Calculated properties

Within optB88-vdW, O1-NiO2 (space group P-3m1) is found to have a calculated largest energy gap near the Fermi level of 0.793 eV and a calculated HOMO-LUMO energy gap ΔE_HL of 0.793 eV.
A Hg_Sb center in tetradymite-type Sb₂SeTe₂ (space group No. 166) (1 in 14) was studied in HSE06+D3(BJ) (remark: doubtful: the k-mesh, or the interpolation on it, may be too coarse), where its calculated largest energy gap near the Fermi level equals 0.491 eV. In experiments on undoped Sb2SeTe2 (R-3m), the band gap is 0.34 eV (296 K, optical transmission).
A V_Ge⁰ center in TiPdGe (space group No. 216) (48-atom cell) was studied in r²SCAN, where its calculated largest energy gap near the Fermi level equals 0.218 eV and its calculated HOMO-LUMO energy gap ΔE_HL equals 0.000 eV.
An As_Se center in AuGaSe₂ (space group No. 84) (1 in 16) was studied in HSE06, where its calculated largest energy gap near the Fermi level equals 1.576 eV, its calculated HOMO-LUMO energy gap ΔE_HL equals 1.440 eV, its total spin magnetic moment of the cell equals 1 μB and its maximum spin magnetic moment on a single atom equals 0.353 μB.
Within TASK, Cl substituting for Br in vacancy-ordered double perovskite Cs2TeBr6 (space group Fm-3m) (1 in 24) is found to have a calculated largest energy gap near the Fermi level of 2.787 eV and a calculated HOMO-LUMO energy gap ΔE_HL of 2.787 eV. Experiment gives undoped Cs2TeBr6 (Fm-3m) an optical gap of 2.68 eV (powder, UV-visible absorption).
Within PBEsol, an As_O center (5-fold site) in Cs₃ReO₄ (space group No. 44) (6.25% As) is found to have a calculated largest energy gap near the Fermi level of 0.886 eV and a calculated HOMO-LUMO energy gap ΔE_HL of 0.153 eV.
A V_As⁰ center (3-fold site) in Ba₂SrIn₂As₄ (space group No. 2) (36-atom cell) was studied in HSE06, where its calculated largest energy gap near the Fermi level equals 0.273 eV and its calculated HOMO-LUMO energy gap ΔE_HL equals 0.000 eV.
Within PBEsol, ordered In₀.₂₅Al₀.₇₅Sb (space group No. 121) is found to have a calculated largest energy gap near the Fermi level of 0.946 eV and a calculated HOMO-LUMO energy gap ΔE_HL of 0.946 eV.
A H_O center (site 3 of 3) in KLaTi₂O₆ (space group No. 38) (1 in 24) was studied in HSE06 (remark: doubtful: the run may have ended in a false, metastable or unconverged electronic or spin state), where its calculated largest energy gap near the Fermi level equals 3.166 eV and its calculated HOMO-LUMO energy gap ΔE_HL equals 0.000 eV.
Within PBEsol, an Oᵢ⁰ center in Sr₃Al₂Hf₃O₁₂ (space group No. 146) (40-atom cell) (remark: doubtful: the cells may differ in a second way, such as a distortion that only some of them made, so their differences needn't come from the stated change) is found to have a calculated largest energy gap near the Fermi level of 3.726 eV and a calculated HOMO-LUMO energy gap ΔE_HL of 3.726 eV.
A V_Cl⁰ center (site 1 of 2) in Rb₄HCl₂Br (space group No. 10) (32-atom cell) was studied in HSE06 (remark: doubtful: a hybrid seldom loses a moment, so this one has probably kept a false state from its start), where its calculated largest energy gap near the Fermi level equals 3.022 eV, its calculated HOMO-LUMO energy gap ΔE_HL equals 0.000 eV, its total spin magnetic moment of the cell equals 0.000 μB and its maximum spin magnetic moment on a single atom equals 0.000 μB.
Within HSE06, a H_O center (site 1 of 3) in Mg₅ZnO₆ (space group No. 155) (1 in 24) is found to have a calculated largest energy gap near the Fermi level of 4.401 eV and a calculated HOMO-LUMO energy gap ΔE_HL of 0.000 eV.